First-principles data

[LDA] Li₉BiSb₂ (lithium bismuth antimonide) (Immm), (001)-plane biaxial strain: +0.75%: directionally averaged hole effective mass (harmonic mean) = 0.263 m0
[PBEsol] LaSO (Cmce): ε(0) = 15.6
[rVV10] C₁₂F₈AuN₅O₃ (C2): ΔEf = -0.46 eV atom⁻¹
[r2SCAN] CsScCuF₆ (cesium scandium copper fluoride) (P312): mass density = 3.536 g/cc, average distance from each atom to its closest neighbor = 2.138 Å, unit-cell parameter a = 5.458 Å, cell length c = 6.468 Å, average Cu-site bond length (6 nearest neighbors) = 2.032 Å
[PET-OMat-S (machine-learned potential)] Ca₂CuFeO₃Se (P4/nmm): elastic constant C44 = 39.84 GPa, νH = 0.299, longitudinal sound velocity vl (polycrystalline) = 5.628 km s⁻¹, transverse sound velocity vt of the polycrystalline aggregate = 3.015 km s⁻¹, Debye temperature from elastic constants = 409.8 K
[PBEsol] Mg-In compound Mg₅In (Amm2): ΔEf = -0.04 eV atom⁻¹
[evGW@r²SCAN] cesium lead iodide (Cmcm): calculated band gap Eg = 3.99 eV
[rMS-RPBEl] PbSi9C2 (P3m1): density of states within about 0.4 eV of the Fermi energy = 0.143 states/eV per atom
[PBEsol] ordered VPdGe₀.₅Si₀.₅ (Pmc2₁): longitudinal sound velocity vl (polycrystalline) = 5.909 km s⁻¹, transverse sound velocity vt of the polycrystalline aggregate = 3.033 km s⁻¹, Debye temperature from elastic constants = 419.4 K
[HLE17] Fe₆Sc₂N (iron scandium nitride) (P4/mmm): calculated band gap Eg = 0.00 eV
[HSE06] KSmO₂ (potassium samarium oxide) (R-3m), +2.25% strain applied along the [11-20] axis: largest atomic spin magnetic moment = 4.915 μB
[r²SCAN50] ordered HgS₀.₅Te₀.₅ (I-42d): average volume per atom = 29.3 Å³ per atom
[r2SCAN] yttrium tantalate (Cmc2₁): average volume per atom = 13.2 Å³ per atom; vs measured: YTaO4 (P2/c): volume = 12.22 Å³/atom (diffraction)
[HSE06] Ti4Pd3Au (Pm) (remark: doubtful): average volume per atom = 15.9 Å³ per atom
[PBEsol] neptunium nitride (P6₃mc) (remark: doubtful): largest atomic spin magnetic moment = 2.857 μB, νH = 0.431, longitudinal sound velocity vl (polycrystalline) = 3.750 km s⁻¹; vs measured: NpN (Fm-3m): ordered moment = 1.4 μB (polycrystal, for Np)
[SevenNet-l3i5 (machine-learned potential)] MnCo6 (C2/m): ΔEf = 0.03 eV atom⁻¹